{"compound": "SnGe3", "space_group": "#156", "system": "-3% [11-20] uniaxial strain", "method": "r²SCAN", "strain averaged over the two transverse directions [%]": 0.597}
{"compound": "hcp elemental barium", "space_group": "#194", "method": "HSE", "electronic density of states near the Fermi level (within about 0.2 eV) [states/eV per atom]": 1.284, "Fermi velocity averaged over the Fermi surface [10⁵ m/s]": 2.623}
{"compound": "LuAgOSe", "space_group": "#129", "method": "MACE-MPA-0 (machine-learned potential)", "min. optical phonon freq. at Γ (imag. as negative) [1/cm]": -31.38}
{"compound": "SrBaO4", "space_group": "#12", "method": "MACE-MPA-0 (machine-learned potential)", "min. optical phonon freq. at Γ (imag. as negative) [1/cm]": 86.57}
{"compound": "CsAuZnTe2", "space_group": "#67", "method": "GGA-PBEsol", "highest Gamma-point phonon wavenumber of the calculated cell [1/cm]": 193.7}
{"compound": "BeCdO2", "space_group": "#122", "system": "at p = 12 GPa", "method": "r2SCAN+D3(BJ)-ATM", "remark": "without LO-TO splitting", "highest-frequency Γ mode without LO–TO splitting [1/cm]": 805}
{"compound": "CsClF6", "space_group": "#148", "method": "DFT-LDA", "mean atomic volume [Å³/atom]": 14.9}
{"compound": "La2InGe", "space_group": "#123", "method": "SCAN", "calculated VBM–CBM gap [eV]": 0.00}
{"compound": "Tl2PdHgBr6", "space_group": "#12", "system": "cell parameters taken from Tl2PdHgCl6", "method": "PBEsol0", "calculated min. direct gap [eV]": 2.770}
{"compound": "TaP", "space_group": "I41md", "system": "-3.6% uniaxial strain along [001]", "method": "DFT-LDA", "remark": "without LO-TO splitting", "highest-frequency Γ mode without LO–TO splitting [1/cm]": 426, "experimental value": "unstrained TaP (I41md): highest zone-centre phonon = 411 cm⁻¹ (single crystal, Raman at room temperature)"}
{"compound": "scheelite-type BaWO4", "space_group": "I41/a", "method": "HSE", "calculated VBM–CBM gap [eV]": 6.35}
{"compound": "Mg3BN3", "space_group": "P4/mmm", "system": "at 5 GPa", "method": "DFT-LDA", "C33 [GPa]": 315.4, "C44 [GPa]": 11.74, "ν_H": 0.352}
{"compound": "Nb4Ti2Mo3", "space_group": "#164", "method": "GGA-PBEsol", "mean atomic volume [Å³/atom]": 16.3}
{"compound": "BaSrCdP2", "space_group": "#36", "method": "GGA-PBEsol", "mean atomic volume [Å³/atom]": 27.5}
{"compound": "Ga3AlPAs3", "space_group": "Pmm2", "system": "+1.5% uniaxial strain along [010], other dimensions held", "method": "GGA-PBEsol", "remark": "doubtful", "ε(0)": 14.3}
{"compound": "Ni4CuAgAl2", "space_group": "Cmmm", "method": "LAK", "remark": "doubtful: it includes the strain energy of another functional's geometry", "ΔH_f [eV/atom]": -0.15}
{"compound": "BaAs2", "space_group": "#11", "method": "TASK", "electronic density of states near the Fermi level (within about 0.2 eV) [states/eV per atom]": 0.149}
{"compound": "Ca3SeC3", "space_group": "#65", "system": "uniaxially strained by +1.5% along [010], zero transverse strain", "method": "GGA-PBEsol", "elastic strain energy [meV atom⁻¹]": 2.248, "longitudinal stress in uniaxial tension (+) or compression (−) [GPa]": 2.396}
{"compound": "Pb4AtI7", "space_group": "#8", "method": "r2SCAN+rVV10", "calculated density [g/cm^3]": 6.246, "average nearest-neighbor distance [angstrom]": 3.242, "unit-cell parameter a [angstrom]": 29.47, "unit-cell parameter b [angstrom]": 4.568, "c [angstrom]": 7.903, "angle β between the conventional lattice vectors a and c [deg]": 105.6}
{"compound": "ZnGeAs2 (zinc germanium diarsenide)", "space_group": "#115", "method": "DFT-LDA", "electronic density of states near the Fermi level (within about 0.2 eV) [states/eV per atom]": 0.070}
{"compound": "Ni3ZnC", "space_group": "Pm-3m", "system": "+1.6% biaxial strain in the (001) plane, other dimensions held", "method": "GGA-PBEsol", "remark": "without LO-TO splitting", "highest-frequency Γ mode without LO–TO splitting [1/cm]": 642}
{"compound": "LiScAgAl", "space_group": "#216", "method": "mBEEF", "mean atomic volume [Å³/atom]": 16.8}
{"compound": "Sr3PbO4", "space_group": "I4mm", "method": "RPA@r2SCAN", "remark": "doubtful: the cell and its end members may not have kept one structure", "alloy formation enthalpy from the P4/nmm parent compounds PbO and SrO [meV atom⁻¹]": -9.977}
{"compound": "Hf2TiMnAl3", "space_group": "#183", "system": "-1% [11-20] uniaxial strain", "method": "GGA-PBEsol", "total magnetic moment per atom [μ_B/atom]": 0.16}
{"compound": "CdHg2S2Se", "space_group": "#160", "method": "PBEsol+D3(BJ)", "mean atomic volume [Å³/atom]": 25.5}
{"compound": "Ta3Zr3CN2", "space_group": "P3m1", "method": "HSE", "mean atomic volume [Å³/atom]": 14.8}
{"compound": "BaPt2Ni", "space_group": "#166", "method": "GGA-PBEsol", "C13 [GPa]": 7.75, "C33 [GPa]": 135.3, "C44 [GPa]": 7.17, "unscreened plasma energy averaged over polarisation directions [eV]": 4.955, "in-plane Drude plasma frequency [eV]": 5.988, "free-carrier plasma energy in the c direction [eV]": 1.393}
{"compound": "Pb3GeSn2", "space_group": "#156", "method": "GAM", "mean atomic volume [Å³/atom]": 41.6}
{"compound": "LaPtGe", "space_group": "#109", "method": "r²SCAN", "mean atomic volume [Å³/atom]": 23.1}
{"compound": "Ca3GaO", "space_group": "#221", "system": "(001) biaxial strain, ε = +0.8%", "method": "r²SCAN", "remark": "doubtful: the k-mesh, or the interpolation on it, may be too coarse", "mean atomic volume [Å³/atom]": 22.0}
{"compound": "InGa4N5", "space_group": "#160", "method": "r²SCAN", "remark": "doubtful", "c-axis κ_lat at room temperature [W/m·K]": 44.08, "experimental value": "InGa4N5 (alloy, P63mc): thermal conductivity = 4.7 W/(m K) (film, doped, 125 nm, along c, 295 K, time-domain thermoreflectance)"}
{"compound": "Cs2CaS2", "space_group": "#72", "method": "r²SCAN", "highest Gamma-point phonon wavenumber of the calculated cell [1/cm]": 309.2}